* Al3AsInSb3 (space group No. 38): HSE computed largest energy gap near the Fermi level 1.000 eV, computed energy gap between occupied and unoccupied states 1.000 eV
* OsSi2 (osmium disilicide) (space group No. 64): r²SCAN computed largest energy gap near the Fermi level 1.100 eV, computed energy gap between occupied and unoccupied states 1.100 eV; vs experiment: band gap = 1.4 eV (approximate, from intrinsic conduction, high-temperature resistivity)
* GaAlPAs (space group P3m1): PBEsol+D3 computed largest energy gap near the Fermi level 1.101 eV, computed energy gap between occupied and unoccupied states 1.101 eV
* barium gallium oxide BaGa4O7 (space group No. 31), Al-on-Ga substitution (Al_Ga) (site 1 of 2), on 1 of 16 sublattice sites: HSEsol (remark: doubtful: the cell isn't fully relaxed) computed largest energy gap near the Fermi level 4.719 eV, computed energy gap between occupied and unoccupied states 4.719 eV
* Ba2CdO6Po (space group No. 225), N-on-O substitution (N_O), on 1 of 24 sublattice sites: r2SCAN0 (remark: doubtful: the cell isn't fully relaxed) computed largest energy gap near the Fermi level 1.153 eV, computed energy gap between occupied and unoccupied states 0.000 eV, net spin magnetization integrated over the cell 1 μ_B, maximum spin magnetic moment on a single atom 0.844 μ_B
* chalcopyrite silver indium ditelluride, S-on-Te substitution (S_Te), on 1 of 16 sublattice sites: RS-DDH computed largest energy gap near the Fermi level 0.799 eV, computed energy gap between occupied and unoccupied states 0.799 eV; vs experiment: undoped AgInTe2 (I-42d): band gap = 1.03 eV
* Ga2HgSe2Te2 (space group No. 5), S-on-Te substitution (S_Te), on 1 of 10 sublattice sites: HSE computed largest energy gap near the Fermi level 1.481 eV, computed energy gap between occupied and unoccupied states 1.481 eV
* Si (elemental silicon), Mo substitutional (Mo_Si), on 1 of 54 sublattice sites: PBEsol+SOC computed largest energy gap near the Fermi level 0.216 eV, computed energy gap between occupied and unoccupied states 0.216 eV; vs experiment: undoped Si (cubic, Fd-3m): band gap = 1.11 eV
* Ge7Si4Sn3 (space group No. 146), C-on-Ge substitution (C_Ge) (site 2 of 3), on 1 of 14 sublattice sites: HSEsol computed largest energy gap near the Fermi level 0.761 eV, computed energy gap between occupied and unoccupied states 0.761 eV
* Cd3S2Te2Zn (space group No. 6), neutral vacancy on the Zn sublattice (V_Zn), 32-site supercell: HSE computed largest energy gap near the Fermi level 1.284 eV, computed energy gap between occupied and unoccupied states 0.000 eV
* Sb2Se2Te (space group No. 160), As-on-Sb substitution (As_Sb) (next to 3 Se and 3 Te), on 1 of 14 sublattice sites: HSE06+D3(BJ) computed largest energy gap near the Fermi level 0.528 eV, computed energy gap between occupied and unoccupied states 0.528 eV
* magnesium copper oxide Mg5CuO6 (space group No. 12), Fe-on-Cu substitution (Fe_Cu), on 1 of 4 sublattice sites: HSE (remark: doubtful) computed largest energy gap near the Fermi level 2.037 eV
* Cd2Zn3SSe4 (space group R3m): GGA-PBEsol computed largest energy gap near the Fermi level 0.761 eV, computed energy gap between occupied and unoccupied states 0.761 eV
* S5Se3Sn3Ti (space group No. 6): HSE06+D3(BJ) computed largest energy gap near the Fermi level 0.320 eV, computed energy gap between occupied and unoccupied states 0.320 eV
* rubidium scandium silver fluoride Rb2ScAgF6 (space group No. 139), O-on-F substitution (O_F), on 1 of 18 sublattice sites: HSE computed largest energy gap near the Fermi level 3.383 eV, computed energy gap between occupied and unoccupied states 1.345 eV, net spin magnetization integrated over the cell 1 μ_B, maximum spin magnetic moment on a single atom 0.510 μ_B
* thorium arsenide Th3As4 (space group No. 220), Bi-on-As substitution (Bi_As), dopant: Bi, 12.5%: HSE computed largest energy gap near the Fermi level 0.416 eV, computed energy gap between occupied and unoccupied states 0.416 eV; vs experiment: undoped Th3As4 (I-43d): band gap = 0.39 eV (experimental value quoted from Schoenes et al.)